Crystal, Symmetry, measured, Theory, Remark, Formation energy [eV/atom]
trigonal TiSnS3Te, "P3m1, No. 156", -, HSE06+D3(BJ), -, -0.85
monoclinic Y2ZrC2N, "C2/m, No. 12", -, BEEF-vdW, -, -0.82
cubic BNbO4, "F-43m, No. 216", -, MACE-MPA-0 (machine-learned potential), -, -2.56
rhombohedral Ba2TeI2, "R-3m, No. 166", -, r2SCAN+rVV10, -, -2.20
hexagonal Ag4Pt2InAl, "P-6m2, No. 187", -, r2SCAN, -, -0.21
monoclinic SrGdO4, "Cm, No. 8", -, PBEsol, -, -2.40
tetragonal Rh3Si, "P4/mmm, No. 123", -, HSE06, doubtful, -0.60
trigonal ReMoSSe3, "P3m1, No. 156", -, LDA, doubtful: it includes the strain energy of another functional's geometry, -0.47
monoclinic Ba2Ca2SiGeS8, "Pm, No. 6", -, AM05, doubtful: it includes the strain energy of another functional's geometry, -1.47
triclinic CuCdHgAs2O8, "P1, No. 1", -, SevenNet-l3i5 (machine-learned potential), -, -0.98
rhombohedral Ti2Ge5C7, "R3m, No. 160", -, HSE06, -, 0.22
rhombohedral CdGa4Sb4Se, "R3m, No. 160", -, PBEsol, -, -0.20
rhombohedral Pt3S8, "R-3, No. 148", -, r2SCAN+D3(BJ)-ATM, -, -0.28
hexagonal ScPdSi, "P-62m, No. 189", -, r2SCAN, -, -1.02
TaAgPtNi, I-4m2, -, HSE06, doubtful: it includes the strain energy of another functional's geometry, -0.15
orthorhombic W2Co, "Cmmm, No. 65", -, PBEsol, -, 0.17
tetragonal V3Al, "P4/mmm, No. 123", -, r2SCAN+SOC, -, -0.19
trigonal NbMo3Se2Te6, "P3m1, No. 156", -, TPSS, doubtful: it includes the strain energy of another functional's geometry, -0.40
cubic Ca2NiPd, "Fm-3m, No. 225", -, RPA@r2SCAN, -, -0.24
rhombohedral ZnLaLuSiO6, "R3, No. 146", -, SevenNet-0 (machine-learned potential), -, -2.86
cubic Cu3Pt, "Pm-3m, No. 221", formation enthalpy -43.2 kJ/mol, RPA@r2SCAN, -, -0.17
hexagonal Pd2Cu3In, "P-62m, No. 189", -, PET-MAD-S 1.6 (machine-learned potential), -, -0.19
SrIrFeB2, I-4m2, -, PBEsol, -, -0.37
rhombohedral Pb5S4Se, "R-3m, No. 166", -, PBEsol, -, -0.56
orthorhombic Al2In2PAsSb2, "Fmm2, No. 42", -, PBEsol+D3(BJ), doubtful: it includes the strain energy of another functional's geometry, -0.10
monoclinic Cd3In2GaSb3S3, "Cm, No. 8", -, PBEsol, -, -0.32
hexagonal CdPbSSe, "P-6m2, No. 187", -, rVV10, -, -0.56
orthorhombic Mg4SSe3, "Amm2, No. 38", -, HSE06, -, -1.44
rhombohedral AgCu, "R-3m, No. 166", -, PBEsol, -, 0.13
rhombohedral Pb4Hg2SnTe7, "R3m, No. 160", -, r2SCAN, -, -0.32
orthorhombic TaRu2, "Cmmm, No. 65", -, PBEsol, -, -0.23
Hf2Zr4Ni3Ru3, I4/mmm, -, LDA, doubtful: it includes the strain energy of another functional's geometry, -0.47